First-principles data

YInAlN₃ [I4mm], at 2.5 GPa / GGA-PBEsol / volume: 12 Å³/atom
Si₃CSn₂ [P3m1], biaxial ε∥ = +4.5%, (0001) plane / PET-OMat-S (machine-learned potential) / volume: 23 Å³/atom
HfGeZr2O8 [P1], +0.75% uniaxial strain along [100] / PET-MAD-S 1.6 (machine-learned potential) / volume: 11 Å³/atom
19H-carborundum / r²SCAN / volume: 10 Å³/atom; vs experimental value: volume 10.34 Å³/atom (diffraction)